{"formula": "MgCd7O8", "sg": "P3m1, trigonal", "xc": "strained cells' levels (r²SCAN, without spin-orbit coupling)", "deformation potential Ξ of the conduction band [eV]": 1.2}
{"formula": "LaInO", "sg": "P4/nmm, tetragonal", "xc": "r²SCAN, for the best-conducting or the mean polarisation", "remark": "above a zero of ε1 at 5.01 eV that is too damped to count", "energy ħω_pl of the lowest plasma resonance (highest-conductivity or mean polarisation) [eV]": 12.76}
{"formula": "Y4RuIn3", "sg": "P4/mmm, tetragonal", "xc": "r2SCAN", "spin polarization P of the electric current (P < 0 for minority spin) [%]": -14, "smallest unscreened plasma frequency for any polarisation direction [eV]": 3.48, "largest principal value of the plasma frequency tensor [eV]": 3.61, "resistivity–MFP product [10⁻¹⁶ Ω m²]": 22.8, "resistivity–mean free path product along the most favorable axis [10⁻¹⁶ Ω m²]": 19.7, "ρλ along the worst axis [10⁻¹⁶ Ω m²]": 24.8}
{"formula": "Ag2MgGeTe4", "sg": "I-42m, tetragonal", "xc": "r2SCAN", "computed lowest direct bandgap [eV]": 0.34}
{"formula": "gamma-Ni", "xc": "r2SCAN", "bulk modulus [GPa]": 220, "lab value": "bulk modulus = 177 GPa (298 K)"}
{"formula": "ErCoC", "sg": "P4_2/mmc, tetragonal", "xc": "PBEsol", "remark": "4f moments left out; the magnetic order is undecided", "largest local moment [μ_B]": 0.33, "Js [T]": 0.10, "magnitude of the spin polarization at the Fermi level [%]": 35, "energy change from FM to the most stable non-FM ordering [meV per magnetic atom]": 1}
{"formula": "CuIn4AlSe8", "sg": "P-42m, tetragonal", "xc": "DD-r²SCANH with spin-orbit coupling", "DD-r2SCANH minimum direct gap minus fundamental gap [eV]": 0.00}
{"formula": "LaBi3Ni4O12", "sg": "P1, triclinic", "xc": "r²SCAN+U", "mass density [g/cm3]": 8.38, "energy above the convex hull of competing phases [meV/atom]": 36}
{"formula": "LuPtSi", "sg": "Pnma, orthorhombic", "xc": "r2SCAN", "formation energy per atom [eV atom⁻¹]": -1.27}
{"formula": "SrV2O5", "sg": "Pmmn, orthorhombic", "xc": "harmonic phonons (r²SCAN+U, with PBEsol+U's Born charges)", "lowest ω_opt(Γ) (r2SCAN+U, < 0 if imaginary) [cm-1]": 82, "r²SCAN+U mean phonon frequency ⟨ω⟩ [cm-1]": 382, "r2SCAN+U ZPE [meV/atom]": 71.1, "highest r2SCAN+U phonon frequency [cm-1]": 1006, "single-axis r.m.s. atomic displacement √⟨u²⟩ of O at T = 0 K (r2SCAN with Hubbard U) [angstrom]": 0.0583, "O mean force constant ⟨F⟩ from r2SCAN+U [N/m]": 231}
{"formula": "L10 NiPt", "case": "pH: 7", "xc": "a Pourbaix diagram (r²SCAN, with tabulated energies of ions and oxides)", "Gibbs free energy relative to the stable Pourbaix phases at 0.6 V and pH 7 [eV atom⁻¹]": 0.47, "proportion of atoms other than O and H forming aqueous or gaseous species at 0.6 V and pH 7 [%]": 50, "volume ratio of oxygen-containing solid products to the parent phase at pH 7 and 0.6 V": 0.0}
{"formula": "MgSiO3", "sg": "Pbcn", "xc": "r2SCAN", "mass density [g/cm3]": 3.10, "energy above the convex hull of competing phases [meV/atom]": 6, "cohesive energy Ec [eV atom⁻¹]": 6.04, "lab value": "density = 3.1 g/cm³ (protoenstatite, theoretical (X-ray) density)"}